First-principles data

We ran r2SCAN on CuPt-ordered In0.5Ga0.5P in R3m and found that its r2SCAN high-frequency relative permittivity is 9.71.
When Ca2C2O6 in C2/m is calculated with r2SCAN, the r2SCAN high-frequency relative permittivity is 2.82. As measured, Ca2C2O6 (calcite, R-3c) has an electronic permittivity of 2.683 (in the basal plane, extrapolated from visible refractive index, refractive index dispersion).
We ran r2SCAN on HgCuSbSe3 in Cc and found that its r2SCAN high-frequency relative permittivity is 14.56.
When Ag2Se in P4/nmm is calculated with r2SCAN, the r2SCAN high-frequency relative permittivity is 6.79.
When In5Tl6AuRb6Cs2 in R-3 is calculated with r2SCAN, the r2SCAN high-frequency relative permittivity is 10.92.
We ran r2SCAN on WS2 in P-6m2 and found that its r2SCAN high-frequency relative permittivity is 9.35. In experiments on WS2 (3R, R3m), the electronic permittivity is 6.8 (along c, from reflectance at 0.83 um, at liquid-nitrogen temperature).
We ran r2SCAN on LiP in P2_1/c and found that its r2SCAN high-frequency relative permittivity is 9.19.
When Bi2O3 in R-3c is calculated with r2SCAN, the r2SCAN high-frequency relative permittivity is 6.31.
When NbNaO3 in P6_3/mmc is calculated with r2SCAN, the r2SCAN high-frequency relative permittivity is 4.37.
We ran r2SCAN on InCdMgCuSe4 in Pc and found that its r2SCAN high-frequency relative permittivity is 6.95.
When MgSe in I-43m is calculated with r2SCAN, the r2SCAN high-frequency relative permittivity is 3.42. Measurements on MgSe (rock-salt, Fm-3m) find an electronic permittivity of 5.95.
When chalcopyrite CdSiAs2 in I-42d is calculated with r2SCAN, the r2SCAN high-frequency relative permittivity is 11.38. Experiment gives it an electronic permittivity of 11.6 (in the basal plane).
We ran r2SCAN on ScSbO4 in P2/c and found that its r2SCAN high-frequency relative permittivity is 4.18.
When GeO2 in Pnma is calculated with r2SCAN, the r2SCAN high-frequency relative permittivity is 3.31. In the lab, GeO2 (P42/mnm) shows an electronic permittivity of 4.1 (in the basal plane).
When CaSeO4 in Imma is calculated with r2SCAN, the r2SCAN high-frequency relative permittivity is 2.81.
We ran r2SCAN on ordered Na0.5Li0.5GaTe2 in I-4 and found that its r2SCAN high-frequency relative permittivity is 6.23.